Simulation summary

1. TiRuP (space group P-62m): r²SCAN g(E_F) 0.90 per eV per atom
2. Ti3CuIn (space group C2/m): r²SCAN plasma frequency 1.49 eV, rms Fermi velocity ⟨v_F²⟩^(1/2) 1.79 ×10⁵ m/s, interconnect figure of merit ρλ 43.1 ×10⁻¹⁶ Ω m², min. plasma freq. 1.37 eV, ω_p,max 1.68 eV, product of bulk resistivity and mean free path (ρ_0λ) along the optimal axis 35.7 ×10⁻¹⁶ Ω m²
3. KNaIn2Br6 (space group R3): r2SCAN+rVV10 electron effective mass m* 0.76 mₑ
4. 1T-palladium disulfide (space group P-3m1): HSE calculated bandgap 0.00 eV [observed: PdS2 (Pbca): band gap = 0.7 eV]